DFT results

Formula & Symmetry & System & Theory & Remark & Result & measured \\
\hline
AlIn3Bi4 & P-43m & - & HSEsol & - & computed energy band gap 0.00 eV & - \\
diamond-cubic germanium & - & - & r2SCAN+rVV10 & - & mean atomic volume 22.8 Å³/atom & volume 22.64 Å³/atom (298 K, diffraction) \\
CaSn$_2$O$_3$ & P4/nmm, #129 & - & rev-vdW-DF2 & - & formation energy per atom -1.88 eV atom⁻¹ & - \\
19H-silicon carbide & - & +2% (10$\bar{1}$0) biaxial strain & non-SCC DFTB (tight binding) & - & energy difference ΔE with respect to the unstrained lattice 11.67 meV/atom; mean in-plane stress σ$_∥$ (positive = tensile) 8.039 GPa & - \\
RhIrO$_4$ & Cmmm, #65 & pressurized to 16 GPa & PBEsol & - & DOS near E$_F$ (about ±0.2 eV) 0.468 states/eV per atom & - \\
Ba$_2$TiSnO$_6$ & P4/mmm, #123 & uniaxial [001] strain of -1% & rigid-ion Morse (force field) & - & mean atomic volume 13.4 Å³/atom & - \\
Y$_2$LuScO$_6$ & P$\bar{6}$m2, #187 & - & SevenNet-l3i5 (machine-learned potential) & - & mean atomic volume 14.4 Å³/atom & - \\
Al$_4$P$_2$AsSb & Cm, #8 & - & PBEsol & doubtful & electron band mass 0.32 m₀ & - \\